With DFT-PBEsol, we obtain for perovskite NaSbO3 (Pnma) a crystallographic density Dx of 5.577 g/cm^3, a nearest-neighbor distance averaged over all atoms of 2.052 Å, a cell parameter a of 5.487 Å, a cell parameter along the b axis of 7.719 Å, a lattice parameter c of 5.420 Å and a Sb-site bond length averaged over the 6 nearest neighbours of 1.996 Å. When it is measured, a = 5.438, b = 7.662, c = 5.382 Å (diffraction, on the paper's own axes). When NaSbO3 (brizziite, R-3) is measured, the density is 4.95 g/cm³ (calculated from X-ray cell).
With DFT-PBE, we obtain for the zirconium hafnium oxide Zr3HfO8 (Amm2) a crystallographic density Dx of 6.986 g/cm^3, a nearest-neighbor distance averaged over all atoms of 2.076 Å, a cell parameter a of 3.617 Å, a cell parameter along the b axis of 7.232 Å, a lattice parameter c of 10.54 Å and a Hf-site bond length averaged over the 4 nearest neighbours of 2.072 Å.
Calculations on sphalerite-type CdTe (under biaxial strain of +1.2% in the (001) plane) with DFT-PBE yield a crystallographic density Dx of 5.452 g/cm^3, a nearest-neighbor distance averaged over all atoms of 2.874 Å, a distance from cadmium to the closest atom in its first coordination shell of 2.874 Å, a maximum distance from Cd to its first-shell neighbors of 2.874 Å and a strain along the (001) plane normal of -1.571 %. Measurements on unstrained CdTe (cubic, F-43m) find a density of 5.87 g/cm³ (300 K).
With DFT-PBEsol, we obtain for TiSi2C2Sn (Imm2) a crystallographic density Dx of 4.638 g/cm^3, a nearest-neighbor distance averaged over all atoms of 2.048 Å, a cell parameter a of 3.045 Å, a cell parameter along the b axis of 3.105 Å, a lattice parameter c of 18.69 Å and a Ti-site bond length averaged over the 2 nearest neighbours of 2.666 Å.
With DFT-PBE, we obtain for intermetallic Ru2RhAl3 (Pmmm) a crystallographic density Dx of 7.901 g/cm^3, a nearest-neighbor distance averaged over all atoms of 2.594 Å, a cell parameter a of 3.000 Å, a cell parameter along the b axis of 4.247 Å, a lattice parameter c of 12.73 Å and a Rh-site bond length averaged over the 8 nearest neighbours of 2.602 Å.
Calculations on O3-NaScO2 (R-3m) with DFT-PBEsol yield a crystallographic density Dx of 3.569 g/cm^3, a nearest-neighbor distance averaged over all atoms of 2.201 Å, a cell parameter a of 3.151 Å, a lattice parameter c of 16.23 Å and a Sc-site bond length averaged over the 6 nearest neighbours of 2.127 Å. Measurements on it find a = 3.166, c = 16.27 Å (diffraction).
Calculations on intermetallic AgPtCu (P3m1) with DFT-PBEsol yield a crystallographic density Dx of 14.13 g/cm^3, a nearest-neighbor distance averaged over all atoms of 2.638 Å, a cell parameter a of 2.737 Å, a lattice parameter c of 6.639 Å and an Ag-site bond length averaged over the 12 nearest neighbours of 2.753 Å.
Calculations on NbMoN2 (P63/mmc) with DFT (LDA) yield a crystallographic density Dx of 8.970 g/cm^3, a nearest-neighbor distance averaged over all atoms of 2.152 Å, a cell parameter a of 2.848 Å, a lattice parameter c of 11.43 Å and a Nb-site bond length averaged over the 6 nearest neighbours of 2.233 Å.
With DFT (r2SCAN), we obtain for the tin nitride Sn3N4 (I-43d) a crystallographic density Dx of 6.559 g/cm^3, a nearest-neighbor distance averaged over all atoms of 2.054 Å, a cell parameter a of 7.473 Å and a minimum distance from Sn to any other atom of 2.054 Å. When Sn3N4 (γ, spinel, Fd-3m) is measured, the density is 7.42 g/cm³.
With DFT-PBEsol, we obtain for chalcopyrite CdSnSb2 a crystallographic density Dx of 5.748 g/cm^3, a nearest-neighbor distance averaged over all atoms of 2.806 Å, a cell parameter a of 6.519 Å, a lattice parameter c of 12.90 Å and a Sb-site bond length averaged over the 4 nearest neighbours of 2.813 Å.
With DFT-PBEsol, we obtain for the tin lead silicide Sn3Pb4Si3 (Cm) a crystallographic density Dx of 6.653 g/cm^3, a nearest-neighbor distance averaged over all atoms of 2.622 Å, a cell parameter a of 23.31 Å, a cell parameter along the b axis of 4.413 Å, a lattice parameter c of 6.400 Å and a lattice parameter β (conventional cell) of 105.8 °.
With DFT-PBE, we obtain for intermetallic CuIn (Pm-3m) a crystallographic density Dx of 8.319 g/cm^3, a nearest-neighbor distance averaged over all atoms of 2.849 Å, a cell parameter a of 3.290 Å and a minimum distance from Cu to any other atom of 2.849 Å.
With DFT-PBEsol, we obtain for the yttrium scandium oxide YScO3 (R-3c) a crystallographic density Dx of 4.910 g/cm^3, a nearest-neighbor distance averaged over all atoms of 2.094 Å, a cell parameter a of 5.618 Å, a lattice parameter c of 13.50 Å and a Sc-site bond length averaged over the 6 nearest neighbours of 2.074 Å. In the lab, YScO3 (perovskite, Pnma) shows a density of 4.931 g/cm³ (from unit-cell volume).
With DFT (r2SCAN), we obtain for the zirconium niobium nitride ZrNbN2 (R-3m) a crystallographic density Dx of 7.752 g/cm^3 and a nearest-neighbor distance averaged over all atoms of 2.244 Å.
With DFT (LDA), we obtain for the lutetium scandium aluminum nitride LuScAlN3 (Imm2) a crystallographic density Dx of 7.424 g/cm^3, a nearest-neighbor distance averaged over all atoms of 2.130 Å, a cell parameter a of 3.093 Å, a cell parameter along the b axis of 4.509 Å, a lattice parameter c of 9.266 Å and a Lu-site bond length averaged over the 6 nearest neighbours of 2.261 Å.
With DFT-PBE, we obtain for hcp Mn (P63/mmc) a crystallographic density Dx of 8.530 g/cm^3, a nearest-neighbor distance averaged over all atoms of 2.465 Å, a cell parameter a of 2.481 Å, a lattice parameter c of 4.013 Å and a Mn-site bond length averaged over the 12 nearest neighbours of 2.473 Å. In experiments on Mn (α, I-43m), the density is 7.43 g/cm³ (298 K).
Calculations on VOTe (Pmn21) with DFT-PBEsol yield a crystallographic density Dx of 6.428 g/cm^3, a nearest-neighbor distance averaged over all atoms of 2.196 Å, a cell parameter a of 3.242 Å, a cell parameter along the b axis of 5.776 Å, a lattice parameter c of 5.367 Å and a Te-site bond length averaged over the 2 nearest neighbours of 2.762 Å.
Calculations on MnFeCoNi5 (Pmmm) with DFT-PBEsol yield a crystallographic density Dx of 9.003 g/cm^3, a nearest-neighbor distance averaged over all atoms of 2.446 Å, a cell parameter a of 3.536 Å, a cell parameter along the b axis of 4.915 Å, a lattice parameter c of 4.916 Å and a Fe-site bond length averaged over the 12 nearest neighbours of 2.466 Å.
With DFT-PBEsol, we obtain for Sn3GeO8 (Pmm2) a crystallographic density Dx of 6.682 g/cm^3, a nearest-neighbor distance averaged over all atoms of 1.982 Å, a cell parameter a of 6.633 Å, a cell parameter along the b axis of 6.648 Å and a lattice parameter c of 6.275 Å.
Calculations on the platinum ruthenium nickel silicide PtRuNi2Si4 (Pm) with DFT-PBE yield a crystallographic density Dx of 8.123 g/cm^3, a nearest-neighbor distance averaged over all atoms of 2.360 Å, a cell parameter a of 5.450 Å, a cell parameter along the b axis of 3.195 Å, a lattice parameter c of 6.175 Å and a lattice parameter β (conventional cell) of 90.47 °.
With DFT-PBE, we obtain for the potassium silver iron hydride K2AgFeH6 (P4/mmm) a crystallographic density Dx of 3.334 g/cm^3, a nearest-neighbor distance averaged over all atoms of 1.938 Å, a cell parameter a of 3.670 Å, a lattice parameter c of 9.170 Å and an Ag-site bond length averaged over the 4 nearest neighbours of 1.835 Å.
Calculations on Nb2MoGe2Si4 (Cm) with DFT-PBE yield a crystallographic density Dx of 6.640 g/cm^3, a nearest-neighbor distance averaged over all atoms of 2.674 Å, a cell parameter a of 12.90 Å, a cell parameter along the b axis of 3.298 Å, a lattice parameter c of 8.233 Å and a lattice parameter β (conventional cell) of 129.6 °.
Calculations on TiBiAl2O6 (P4/mmm) with DFT-PBEsol yield a crystallographic density Dx of 6.799 g/cm^3, a nearest-neighbor distance averaged over all atoms of 1.970 Å, a cell parameter a of 3.686 Å, a lattice parameter c of 7.314 Å and a Ti-site bond length averaged over the 12 nearest neighbours of 2.553 Å.
Calculations on SiSe2 (P-3m1) with PBE+D3(BJ) yield a crystallographic density Dx of 4.918 g/cm^3, a nearest-neighbor distance averaged over all atoms of 2.466 Å, a cell parameter a of 3.473 Å, a lattice parameter c of 6.012 Å and a minimum distance from Si to any other atom of 2.466 Å. Measurements on SiSe2 (phase not stated) find a density of 3.665 g/cm³.